According to r2SCAN meta-GGA, a (0 0 1)-oriented V₂Cr₂Tl₃RbCl₁₀F₂ surface in #1 has a surface energy of 0.4 J/m2.
As measured, AgInSe2 (chalcopyrite, I-42d) has a bulk modulus of 42 GPa. According to r²SCAN+rVV10, CuAu-ordered silver indium selenide has a bulk modulus of 55 GPa.
According to r2SCAN meta-GGA, NbLiN₂ in #62 has a volume of 12 Å³/atom.
According to r²SCAN+rVV10, LuKO₂ in #194 has a formation energy of -3.1 eV/atom.
When Zn3Y (Pnma) is measured, the formation enthalpy is -160 kJ/mol (give or take 0.02, extrapolated from higher temperatures, at 298 K, from the vapour pressure of zinc). According to r2SCAN meta-GGA, Zn₃Y in #62 has a formation energy of -0.4 eV/atom.
At the r2SCAN meta-GGA level, BaBiO3 in P-3 shows a magnetic moment of 0.0 μB/atom.
According to r2SCAN meta-GGA, TiAgTe₂ in #164 (remark: the magnetic order is undecided) has a largest atomic moment of 0.96 μB, a magnetisation of 0.12 T, a size of the spin polarisation at Fermi level of 100 % and a lead of parallel spins over the best other order of 2.5 meV per magnetic atom.
According to r2SCAN meta-GGA, Ti₁₀Li₅B₂₄ in #191 has a mean surface energy of the equilibrium shape of 0.59 J/m², a share of the equilibrium shape on its main form of face of 86 %, a flatness of the equilibrium shape of 12.49, an elongation of the equilibrium shape of 1 and a sphericity of the equilibrium shape of 0.40.
According to HSE06, as a correction to r²SCAN+rVV10, a (0001)-oriented ReBi₃BaNa₂O₁₃ surface in #147 has an ionisation energy by HSE06 of 10.30 eV and an electron affinity by HSE06 at the most stable face of 7.64 eV.
According to r2SCAN meta-GGA, BiNi₂V in #139 has a formation energy of 0.0 eV/atom.
At the r2SCAN meta-GGA level, a (2 2 1)-oriented Ga₃LaSrO₇ surface in #35 (same orientation, cut at a different position) shows a surface energy of 1.2 J/m2.
According to r2SCAN meta-GGA, Hf9ZrInGa3C6Sb in P3m1 has a volume of 16 Å³/atom.
At the r2SCAN meta-GGA level, SnB₄O₇ (tin tetraborate) in #9 shows a formation energy of -2.3 eV/atom.
According to HSE06 hybrid DFT, Pb2ZrTiO6 in P4mm has a volume of 14 Å³/atom.
At the HSE06 hybrid DFT level, Bi₁₁Ni₆Co₂Zr₂Er₉ in #5 (remark: 4f levels left out) shows a computed band gap of 0.0 eV.
According to r2SCAN meta-GGA, Au₃CuHf₅ in #107 has a formation energy of -0.4 eV/atom.
According to r²SCAN+rVV10, W₂Tl₆TeO₁₈ in #143 has a computed least direct gap of 1.08 eV.
At the r2SCAN meta-GGA level, Pd₃ErGe₂ in #12 shows an energy of the cheapest swap of two unlike atoms of 1.64 eV.
According to r2SCAN meta-GGA, SnAl₂MgN₄ in #114 has a formation energy of -1.0 eV/atom.
According to r2SCAN meta-GGA, TiGa₂KSbO₈ in #84 (face: (1 2 2)) has a mean surface energy of the equilibrium shape of 0.69 J/m², a share of the equilibrium shape on its main form of face of 74 %, a flatness of the equilibrium shape of 1, an elongation of the equilibrium shape of 2.02, a sphericity of the equilibrium shape of 0.82 and a formation energy of a 5 nm particle of -2.164 eV per atom.
At the r2SCAN meta-GGA level, Ir₃S₈ in #148 shows a magnetic moment of 0.0 μB/atom.
At the r²SCAN+rVV10 level, In₂CsSbSe₂ in #115 shows a density of 5.28 g/cm³, an energy above competing phases of 75 meV/atom and a cohesive energy of 3.14 eV/atom.
According to the study of adsorption in HSE06 (starting from r²SCAN's structures), a (0 0 1)-oriented V₃Pb₃SrTlO₁₂ surface in #2 (slab: large) has an adsorption energy of OH by HSE06 of 2.04 eV.
At the r2SCAN meta-GGA level, K₁₁Pt₄H₄S₈O₂₄Br₂Cl₇ in #1 (ISPIN = 1) shows a formation energy of -1.5 eV/atom.
According to r2SCAN meta-GGA, a (1 0 1)-oriented CuCaNaSi surface in #31 has a surface energy of 0.5 J/m2.
At the r²SCAN+rVV10 level, ZnInI3 in P42/nmc shows a density of 5.14 g/cm³, an energy above competing phases of 40 meV/atom and a cohesive energy of 2.31 eV/atom.
At the r2SCAN meta-GGA level, a (1 0 1)-oriented InPt₂Hf₂ surface in #136 (remark: on (101), nearest to Hf and Pt) shows an energy of CH4's fragments side by side in r2SCAN of -0.06 eV.
According to RPBE, the (001) surface of Fe3CuAl4 in P4/mmm (slab: large) has an adsorption energy of H by RPBE of -0.35 eV, an adsorption energy of N by RPBE of -0.87 eV and an adsorption energy of H less that of N by RPBE of 0.52 eV.
According to G0W0 from r²SCAN, before the exciton, rock salt zinc sulfide in #225 has a computed band gap by G0W0, before the exciton of 0.88 eV.
According to DFT (PBEsol), a (0001)-oriented Ni₇Sc₃B₂ surface in #194 (ISPIN = 1) has a surface energy of 2.2 J/m2.
At the r2SCAN meta-GGA level, a (0001)-oriented SnPdTe surface in #146 shows a surface energy of 0.7 J/m2.
According to r2SCAN meta-GGA, CsHf2Sb2N in P4/mmm has a magnetic moment of 0.0 μB/atom.